DFT results

r2SCAN+rVV10 run on W2ThSi2C (103) surface (P4/mmm, tetragonal) finished: γ_surf = 2.31 J/m2
DFT (r2SCAN) run on SmRbO2 (R-3m, rhombohedral) finished: V/N = 18.2 Å3/atom; vs experimental value: volume = 18.23 Å³/atom (diffraction)